Simulation summary

CoGe₂ (cobalt digermanide) in Cmce, orthorhombic, -0.75% (001) biaxial strain / hybrid DFT (HSE06) / volume per atom 13.7 Å^3/atom
RbNa2LaI6 in R3 / DD-RSH-CAM / calculated band gap 5.87 eV
MgPbSn₂Te₄ in P2/m, monoclinic / PET-OMAD-S (machine-learned potential) / B_0 42 GPa
Ti₂NiGa in P4/mmm, tetragonal / DFT (r2SCAN) / bulk resistivity at room temperature 32.6 μΩ cm
HfTaW₄ in Cmmm, orthorhombic / TM / formation enthalpy -0.04 eV/atom
ScZrP₂ in R3̄m, rhombohedral / DFT-PBEsol / elastic constant C13 90.08 GPa / elastic constant C33 190.9 GPa / elastic constant C44 104.5 GPa / Voigt-Reuss-Hill Poisson ratio ν_VRH 0.245 / isotropic aggregate V_P 7.029 km/s / aggregate shear-wave velocity V_S 4.085 km/s
VWCN in P3m1, +0.8% uniaxial strain along [11-20] / vdW-DF-cx / volume per atom 9.6 Å^3/atom
RbMoSeO6 in P312, +3% uniaxial strain along [11-20] / DFT (r2SCAN) / density of electronic states g(E) within roughly 0.2 eV on either side of the Fermi level 0.189 states/eV per atom / energy relative to the unstrained structure 4.097 meV atom⁻¹ / uniaxial tensile stress (negative in compression) 3.261 GPa
Mn2CdHgS3Se in Pm, on the lattice of Zn2CdHgS3Se / DFT (r2SCAN) / magnetic moment per atom 1.25 μB/atom
TiAuAg₂ in I4/mmm, tetragonal / hybrid DFT (HSE06) (remark: doubtful: it relaxed to a cell whose proportions differ from the given one's by over 8%) / magnetic moment per atom 0.44 μB/atom
La₂SSeH₂ in P3̄m1, trigonal / DFT-PBEsol / formation enthalpy -1.62 eV/atom
BaAgSn in P6̄m2, hexagonal / MS2 / density of electronic states g(E) within roughly 0.2 eV on either side of the Fermi level 0.513 states/eV per atom / mean carrier speed at the Fermi energy 4.788 10⁵ m/s
VSe (vanadium monoselenide) in P6̄m2, hexagonal / PET-OMat-S (machine-learned potential) / frequency of the lowest Γ-point optical mode (negative values denote imaginary frequencies) 243.4 cm⁻¹
Mg₄IrAuIn₂ in P6̄m2, hexagonal / optB88-vdW (remark: doubtful: it includes the strain energy of another functional's geometry) / formation enthalpy -0.35 eV/atom
V₂TaC₂ in C2/c, monoclinic / DFT-PBEsol / volume per atom 10.9 Å^3/atom
AlBNP in P3m1 / DD-PBE0 / calculated lowest direct bandgap 2.197 eV
Ni2CuSn in I4/mmm, -2% biaxial strain in the (001) plane / DFT (r2SCAN) / volume per atom 12.8 Å^3/atom; vs experiment: unstrained Ni2CuSn (Fm-3m): volume 13.05 Å³/atom (diffraction)
ordered Ni₂Ge₀.₅Si₀.₅ in P4/mmm, tetragonal / r2SCAN+rVV10 / formation enthalpy -0.26 eV/atom
Ti₃Te₂Se in R32, rhombohedral / PET-OMat-S (machine-learned potential) / frequency of the lowest Γ-point optical mode (negative values denote imaginary frequencies) 112.5 cm⁻¹
La4SeO in Cm / DFT-PBEsol / density of electronic states g(E) within roughly 0.4 eV on either side of the Fermi level 1.166 states/eV per atom / mixing enthalpy with respect to P63mc La₂O and P63mc La₂Se 55.65 meV atom⁻¹
ordered Mg₀.₅Hg₀.₅Te in P4̄m2, tetragonal, -1% (001) biaxial strain / PET-OMat-S+D3(BJ) (machine-learned potential) / frequency of the lowest Γ-point optical mode (negative values denote imaginary frequencies) 22.07 cm⁻¹
CTiV in P3m1, trigonal, (1,1) superlattice / DFT (r2SCAN) / ρλ along the c-axis 7.821 10⁻¹⁶ Ω m²
In4SeS3 in Cm, +1% biaxial strain in the (100) plane / r2SCAN+D3(BJ) / longest center-to-vertex distance in the S coordination polyhedron 2.542 angstrom / perpendicular strain ε_⊥ along the (100) normal -0.760 %
ThSi2-type yttrium disilicide in I4₁/amd, tetragonal / HISS / volume per atom 18.9 Å^3/atom; vs experiment: YSi2 (P6/mmm): volume 17.53 Å³/atom (diffraction)